PBEsol run on sodium peroxide (P6_3/mmc, #194), under 4.5 GPa pressure (remark: without LO-TO splitting) finished: top optical phonon = 799 cm⁻¹ [observed: NaO (P-62m) at ambient pressure: highest zone-centre phonon = 794 cm⁻¹ (powder, Raman)]
HSE06 run on delta′-NbN (P63/mmc) (remark: doubtful: it includes the strain energy of another functional's geometry) finished: energy of formation = -1.3 eV per atom [observed: NbN (phase not stated): formation enthalpy = -59 kcal/mol (298 K)]
HSE06 run on Li2MgS4Sn (P2/m, #10) finished: mean electron mass = 0.42 electron masses
HSE06 run on Al2CdSeTe3 (P1, #1) finished: energy of formation = -0.7 eV per atom